DFT results

At the HSE06@PBE level, HgMg$_2$SeTe$_2$ (P3m1) (+2.4% biaxial strain in the (0001) plane) shows a theoretical band gap of 1.13 eV.
At the GFN1-xTB (tight binding) level, SnSi$_6$C$_7$ (R3m) (+1% biaxial strain in the (0001) plane) shows a theoretical band gap of 2.05 eV.
According to HSE, RuAsP (Pmn2$_1$) (-1.5% uniaxial strain along [001]) has a theoretical band gap of 1.05 eV. Experiment gives unstrained RuAsP (phase not stated) an optical gap of 0.8 eV (298 K, approximate, sintered powder, diffuse reflectance).
At the r²SCAN level, Pb$_3$HgTe$_4$ (R3m) shows a theoretical band gap of 0.70 eV.
According to GGA-PBE, ordered WSe$_{0.25}$Te$_{1.75}$ (P3m1) has a theoretical band gap of 0.64 eV.
According to optB86b-vdW, Sr2MgMoO6 (I4/m) (-1.2% uniaxial strain along [100]) has a theoretical band gap of 2.31 eV. Measurements on unstrained Sr2MgMoO6 (I4/m) find a band gap of 2.7 eV (powder, diffuse reflectance).
According to GGA-PBE, Hg$_2$PF (R3m) (at 3 GPa) has a theoretical band gap of 0.00 eV.
According to GLLB-SC, Pb2HfTiO6 (I4/m) (-1.6% biaxial strain in the (001) plane) has a theoretical band gap of 3.76 eV.
According to r2SCAN+rVV10, ordered ReW$_{0.5}$Mo$_{0.5}$Te$_4$ (Pm) has a theoretical band gap of 0.00 eV.
According to revPBE, CsCl-type MnRh (+2% biaxial strain in the (001) plane, other dimensions held) has a theoretical band gap of 0.00 eV.
At the GGA-PBE level, Ni$_3$ZnO$_4$ (Pm-3n) shows a theoretical band gap of 0.00 eV.
At the revPBE level, ordered ZnGa$_{0.5}$Al$_{1.5}$ (Pmmm) (at 3 GPa) shows a theoretical band gap of 0.00 eV.
According to r²SCAN, Ba2Zr2Hf3O12 (R-3) has a theoretical band gap of 4.94 eV.
At the GGA-PBE level, RuCoIrSi$_6$ (P3m1) shows a theoretical band gap of 0.00 eV.
At the GGA-PBEsol level, ordered Cd$_{0.5}$Hg$_{0.5}$S (P-4m2) (+2.25% shear strain between [110] and [001]) shows a theoretical band gap of 0.16 eV.
According to r2SCAN+D3(BJ)-ATM, ordered In$_{1.5}$Al$_{0.5}$O$_3$ (Cm) has a theoretical band gap of 1.74 eV.